At the PET-OMat-S (machine-learned potential) level, ordered Sc₀.₅In₀.₅N (I4̄2d) (remark: without LO-TO splitting) shows a highest zone-center phonon of 587 cm-1.

At the DFT-r2SCAN level, Nb3MoN4 (P-6m2) (remark: without LO-TO splitting) shows a highest zone-center phonon of 663 cm-1.

According to DFT-r2SCAN, Al₂Ga₂Sr (P3̄m1) (remark: without LO-TO splitting) has a highest zone-center phonon of 253 cm-1.

According to RPBE, ordered Cd₀.₅Zn₀.₅S (P4̄m2) (-1.2% biaxial strain parallel to (001)) (remark: without LO-TO splitting) has a highest zone-center phonon of 287 cm-1.

According to DFT-PBEsol, BrNa (Cmcm) (remark: without LO-TO splitting) has a highest zone-center phonon of 163 cm-1. In experiments on BrNa (Fm-3m), the highest zone-centre phonon is 135 cm⁻¹ (film, far-infrared transmission).

At the DFT-PBEsol level, cubic antiperovskite NSbSr₃ (remark: without LO-TO splitting) shows a highest zone-center phonon of 237 cm-1.

At the DFT-PBEsol level, rutile O₂Sn (P4₂/mnm) (remark: without LO-TO splitting) shows a highest zone-center phonon of 734 cm-1. In experiments on it, the highest zone-centre phonon is 779.2 cm⁻¹ (rutile, powder, Raman).

At the PET-OMAD-S (machine-learned potential) level, KSbZn (P6₃/mmc) (remark: without LO-TO splitting) shows a highest zone-center phonon of 207 cm-1.

According to PET-OMAD-S (machine-learned potential), Al₂CuRh (Fm3̄m) (remark: without LO-TO splitting) has a highest zone-center phonon of 307 cm-1.

At the EAM (force field) level, hcp Ag (P6₃/mmc) (pressure: 3 GPa) (remark: without LO-TO splitting) shows a highest zone-center phonon of 185 cm-1.

According to DFT-PBEsol, CsCl-type AgSc (remark: without LO-TO splitting) has a highest zone-center phonon of 168 cm-1.

According to DFT-PBEsol, LiRuIn2 (Fm-3m) (remark: without LO-TO splitting) has a highest zone-center phonon of 347 cm-1.

According to SevenNet-l3i5 (machine-learned potential), Ti2VCN2 (I4mm) (remark: without LO-TO splitting) has a highest zone-center phonon of 687 cm-1.

At the DFT-PBEsol level, 2H delafossite CuInO₂ (remark: without LO-TO splitting) shows a highest zone-center phonon of 716 cm-1. In the lab, CuInO2 (3-layer polytype, R-3m) shows a highest zone-centre phonon of 678 cm⁻¹ (powder, Raman).

At the PET-MAD-S 1.6 (machine-learned potential) level, CNNb₂Si₂ (P4mm) (remark: without LO-TO splitting) shows a highest zone-center phonon of 673 cm-1.

At the DFT-PBEsol level, B2 AgCd (remark: without LO-TO splitting) shows a highest zone-center phonon of 140 cm-1.

According to EAM (force field), purple plague (Al₂Au) (Fm3̄m) (+0.8% biaxial strain parallel to (110)) (remark: without LO-TO splitting) has a highest zone-center phonon of 223 cm-1.

According to EAM (force field), Al₅Co (P2/m) (remark: without LO-TO splitting) has a highest zone-center phonon of 317 cm-1.

At the PBE+D3 level, zincblende OZn (+2.4% biaxial strain parallel to (001)) (remark: without LO-TO splitting) shows a highest zone-center phonon of 386 cm-1. In the lab, unstrained OZn (P63mc) shows a highest zone-centre phonon of 551.7 cm⁻¹ (single crystal, 10 K, inelastic neutron scattering).

At the DFT (LDA) level, hcp Ru (P63/mmc) (at 4.5 GPa) (remark: without LO-TO splitting) shows a highest zone-center phonon of 278 cm-1.

At the MACE-MPA-0 (machine-learned potential) level, B2 AuZn (ε_[111] = +0.5%, uniaxial) (remark: without LO-TO splitting) shows a highest zone-center phonon of 126 cm-1.

According to DFT-PBEsol, antifluorite Li₂Te (remark: without LO-TO splitting) has a highest zone-center phonon of 307 cm-1.

According to DFT-PBEsol, L12 ScPd3 (Pm-3m) (remark: without LO-TO splitting) has a highest zone-center phonon of 216 cm-1.

According to DFT-PBEsol, KSbO3 (R-3) (remark: without LO-TO splitting) has a highest zone-center phonon of 635 cm-1.

According to PET-OMAD-S (machine-learned potential), zircon-type YAsO4 (I41/amd) (remark: without LO-TO splitting) has a highest zone-center phonon of 851 cm-1. Experiment gives it a highest zone-centre phonon of 888 cm⁻¹ (powder, Raman).

At the DFT-PBEsol level, NaMgAs (P4/nmm) (remark: without LO-TO splitting) shows a highest zone-center phonon of 310 cm-1.

According to PET-OMat-S (machine-learned potential), AuCu3-type In₃Y (+1% biaxial strain parallel to (001)) (remark: without LO-TO splitting) has a highest zone-center phonon of 153 cm-1.

At the PBEsol+D3 level, ordered Mg₀.₅Zn₀.₅Se (P3m1) (remark: without LO-TO splitting) shows a highest zone-center phonon of 308 cm-1.

According to vdW-DF-cx, AlRu (Pm3̄m) (same cell size and shape as RuSi) (remark: without LO-TO splitting) has a highest zone-center phonon of 362 cm-1.

At the DFT-PBEsol level, rocksalt OSr (Fm3̄m) (pressure: 6 GPa) (remark: without LO-TO splitting) shows a highest zone-center phonon of 240 cm-1. Experimentally, OSr (Fm-3m) at ambient pressure has a highest zone-centre phonon of 227 cm⁻¹ (infrared dielectric response).

At the DFT-PBEsol level, ordered Cd₀.₅Hg₀.₅Se (P3m1) (remark: without LO-TO splitting) shows a highest zone-center phonon of 181 cm-1.

At the DFT-PBEsol level, maldonite (Au₂Bi) (pressure: 2 GPa) (remark: without LO-TO splitting) shows a highest zone-center phonon of 196 cm-1.